Calculated properties

RuCoSi4 (R-3m) (at 4 GPa) was studied in vdW-DF-cx, where its N(E) within ~0.4 eV of EF equals 0.385 states/eV per atom. Within DFT-r2SCAN, F6KNiTl2 (No. 12) is found to have a magnetic moment per atom of 0.10 μB/atom. Within rSCAN, a sheet of ScSbSeTe2 is found to have an ionization potential of 5.55 eV. Tl2InGaF6 (Fm-3m) was studied in PET-OMat-S (machine-learned potential), where its atomic volume equals 18.7 A^3/atom. In experiments on unstrained B6Ca (Pm-3m), the highest zone-centre phonon is 1291 cm⁻¹ (13 K, Raman scattering). B6Ca (No. 221) (on the lattice of BaB6) was studied in CHGNet 0.3.0 (machine-learned potential) (remark: without LO-TO splitting), where its maximum zone-center phonon frequency (no LO-TO splitting) equals 1058 cm-1. Within DFT-PBE, a 2D sheet of S2W is found to have a calculated band-gap energy of 1.81 eV. NbO10SbTa2 (No. 25) was studied in DFT-r2SCAN, where its mh* (harmonic average over directions) equals 1.790 m0. YGa4N5 (R-3m) was studied in DFT-PBE, where its atomic volume equals 10.9 A^3/atom. A 2D sheet of Bi2GeSeTe3 was studied in revPBE (remark: doubtful), where its electron affinity χ equals 5.10 eV. O3RuTi (No. 161) was studied in MACE-MPA-0 (machine-learned potential), where its atomic volume equals 10.4 A^3/atom. Within PET-OMAD-S (machine-learned potential), S5TaV (No. 107) (remark: without LO-TO splitting) is found to have a maximum zone-center phonon frequency (no LO-TO splitting) of 512 cm-1. In experiments on Ga0.5In0.5P (alloy, F-43m), the band gap is 1.9 eV (298 K, direct, random alloy (disordered Ga/In)). Within GW (G0W0@PBEsol), GaInP2 (No. 8) is found to have a calculated direct band gap of 1.723 eV.